Computed values

SrTiO3 [P63/mmc] (+1% uniaxial strain along [1-100]) was studied in MACE-MPA-0+D3(BJ) (machine-learned potential), where its cell volume per atom equals 12.4 Å3/atom. Measurements on unstrained SrTiO3 (Pm-3m) find a volume of 11.91 Å³/atom (diffraction).
Within SevenNet-l3i5 (machine-learned potential), shandite-type Ni₃Sn₂S₂ [R3̄m, no. 166] is found to have a cell volume per atom of 16.9 Å3/atom. In experiments on it, the volume is 16.19 Å³/atom (diffraction).
wurtzite CdSe [P63mc] (+1.5% uniaxial strain along [0001]) was studied in MACE-MPA-0 (machine-learned potential), where its cell volume per atom equals 30.5 Å3/atom. In the lab, unstrained CdSe (P63mc) shows a volume of 28.05 Å³/atom (diffraction).
Within r2SCAN, trigonal silver antimony diselenide (AgSbSe₂) [P3m1, no. 156] (at 2 GPa) is found to have a cell volume per atom of 28.8 Å3/atom.
Within rev-vdW-DF2, monoclinic HfSSe [P2/m, no. 10] (+0.5% uniaxial strain along [001]) is found to have a cell volume per atom of 23.7 Å3/atom.
rhombohedral CuZn₂GaSe₄ (copper zinc gallium selenide) [R3m, no. 160] (+2% biaxial strain in the (0001) plane) was studied in LDA, where its cell volume per atom equals 22.3 Å3/atom.
Within PBEsol, orthorhombic MnFeNi₂ intermetallic [Imm2, no. 44] is found to have a cell volume per atom of 10.6 Å3/atom.
Within PET-MAD-S 1.6 (machine-learned potential), monoclinic Ta₂N₂PCl [Pc, no. 7] is found to have a cell volume per atom of 14.3 Å3/atom.
Within PBE, TiAs [Fm-3m] is found to have a cell volume per atom of 17.5 Å3/atom.
Within MACE-MPA-0+D3(BJ) (machine-learned potential), trigonal ordered GaTe₀.₅Se₀.₂₅S₀.₂₅ [P3m1, no. 156] (-1.6% uniaxial strain along [11-20]) is found to have a cell volume per atom of 26.2 Å3/atom.
Within PBEsol, Hf3AuZn2 [P-3m1] (+1% uniaxial strain along [0001]) is found to have a cell volume per atom of 18.0 Å3/atom.
hexagonal Ta₂NbN₃ (tantalum niobium nitride) [P6₃/mmc, no. 194] was studied in PBEsol, where its cell volume per atom equals 10.6 Å3/atom.
tetragonal ordered Hf₀.₂₅Zr₀.₇₅O₂ [P4̄m2, no. 115] (-0.8% uniaxial strain along [001]) was studied in PBEsol, where its cell volume per atom equals 11.0 Å3/atom.
rhombohedral NiCu₂Al intermetallic [R3̄m, no. 166] was studied in LAK, where its cell volume per atom equals 12.6 Å3/atom.
SnGeSi2O8 [Imm2] (at 15 GPa) was studied in rigid-ion Morse (force field), where its cell volume per atom equals 9.1 Å3/atom.
Within rev-vdW-DF2, orthorhombic AlB₂N₃ [Fmm2, no. 42] (at 1.5 GPa) is found to have a cell volume per atom of 10.3 Å3/atom.
rhombohedral Mg₄GaSb (magnesium gallium antimonide) [R3̄m, no. 166] was studied in LDA, where its cell volume per atom equals 23.8 Å3/atom.
rhombohedral ordered SnS₀.₅Se₀.₅ [R3̄m, no. 166] was studied in CHGNet 0.3.0 (machine-learned potential), where its cell volume per atom equals 26.4 Å3/atom.
tetragonal MnCo₂Pd intermetallic [P4mm, no. 99] was studied in PBE, where its cell volume per atom equals 12.9 Å3/atom.
Within PET-OMat-S (machine-learned potential), PbSnTe2 [P4/mmm] is found to have a cell volume per atom of 34.3 Å3/atom.
Within r2SCAN, tetragonal GeBiSbTe₄ [I4̄m2, no. 119] is found to have a cell volume per atom of 32.9 Å3/atom.
orthorhombic YZnPb intermetallic [Imma, no. 74] was studied in PET-OMat-S (machine-learned potential), where its cell volume per atom equals 24.5 Å3/atom.
Within revPBE, rhombohedral SnTiC₂ (tin titanium carbide) [R3̄m, no. 166] (-1.2% biaxial strain in the (0001) plane) is found to have a cell volume per atom of 11.9 Å3/atom.
α-Al2O3 [R-3c] was studied in PBE, where its cell volume per atom equals 8.8 Å3/atom. In the lab, it shows a volume of 8.47 Å³/atom (diffraction).